NbBa$_{2}$ScO$_{6}$ (Amm2), keeping the ScPb$_{2}$NbO$_{6}$ lattice by RPBE → calculated band gap 1.76 eV
Li8PbO6 (R-3), -3% biaxial strain in the (11-20) plane by HSE06@PBE → calculated band gap 4.22 eV
ZrTiO4 (I-4m2), +2% biaxial strain in the (001) plane, other dimensions held by HSE06 → calculated band gap 3.69 eV [experiment: unstrained ZrTiO4 (alloy, Pbcn): band gap = 3.65 eV (diffuse reflectance at room temperature)]
ordered Cs$_{0.5}$Na$_{0.5}$NbO$_{3}$ (P4/mmm) by PBEsol → calculated band gap 1.39 eV
Na$_{2}$HCl (R-3m), under biaxial strain of +0.5% in the (10-10) plane by HSE06@PBE → calculated band gap 4.97 eV
Zn$_{3}$Cd$_{3}$MgO$_{7}$ (Cm) by mBJ → calculated band gap 2.02 eV
Cs$_{4}$NBr (P-43m) by PBEsol → calculated band gap 0.00 eV
Co$_{2}$Fe$_{2}$N (P4/mmm), P = 2.5 GPa by vdW-DF-C09 → calculated band gap 0.00 eV
Sc$_{2}$GaBN$_{4}$ (Pm), keeping the GaAl$_{2}$BN$_{4}$ lattice by r2SCAN → calculated band gap 2.70 eV
SnC (R-3m) by PBE → calculated band gap 0.00 eV
NiRb$_{2}$Te$_{2}$ (Immm) by PBE0 → calculated band gap 1.99 eV
ordered Zr$_{0.5}$Ti$_{0.5}$N (R-3m), -3.6% strain applied along the [11-20] axis by PBE → calculated band gap 0.00 eV
WSSe (P3m1) by HSE06@PBE → calculated band gap 0.89 eV [experiment: WSSe (P3m1): optical gap = 1.9 eV (film, 1 layer, 0 K, photoluminescence)]
c-Na$_{3}$SbS$_{4}$, [001], [110] shear strain component = +2.25% by SCAN → calculated band gap 2.17 eV
Cu3AsSe4 (I-42m), -1% biaxial strain in the (001) plane by r2SCAN → calculated band gap 0.00 eV [experiment: unstrained Cu3AsSe4 (I-42m): band gap = 0.88 eV (298 K)]
FeInO3 (R32) by HSE06 (remark: not the ground state) → calculated band gap 3.17 eV